Simulation summary

formula; space group; case; theory; remark; calculated energy band gap [eV]; measured
Cd4HgSSe4; R3m; -0.8% biaxial strain in the (0001) plane; SOGGA; doubtful: the gap is so narrow that the bands may be crossed or inverted; 0.06; -
In9Al3Ru4; P1, No. 1; biaxially strained by +2.4% in the (001) plane, cell otherwise fixed; rev-vdW-DF2; doubtful: the gap is so narrow that the bands may be crossed or inverted; 0.02; -
MoCr; Fd-3m, No. 227; in the VMo lattice; SCAN; -; 0.00; -
RhCdTlF6; P312, No. 149; -; PBEsol+DMFT; -; 3.23; -
AuPbSnI7; P1, No. 1; -; DD-r2SCANH; -; 1.58; -
PtLi2O3; C2/m, No. 12; +1.5% strain applied along the [100] axis; LAK; -; 2.51; unstrained PtLi2O3 (C2/m): band gap 2.3 eV (UV-visible reflectance)
In5GaAsP3Sb2; P1; -; HSE06; -; 0.57; -
Ba3MgO; Pm-3m; +1% biaxial strain in the (001) plane; PBEsol; -; 0.00; -
WIn6O12; R-3, No. 148; -; r2SCAN+D3(BJ)-ATM; -; 2.76; -
Sn2Co2Ge; P-3m1, No. 164; -; LDA; -; 0.00; -
CdSiF6; Fm-3m, No. 225; -; HSE06; -; 7.40; -
BaHOBr; P63mc, No. 186; -; LDA; -; 4.35; -
YZnSi; I41md; on the lattice of LaZnSi; HISS; -; 0.00; -
Ga3ZnBa; I-4m2, No. 119; -; optB86b-vdW; -; 0.00; -
Cd2ZnTe3; P3m1; +1% biaxial strain in the (0001) plane, other dimensions held; B3LYP; -; 1.67; -
LaCaCsCl6; P312, No. 149; -; r2SCAN+SOC; -; 5.24; -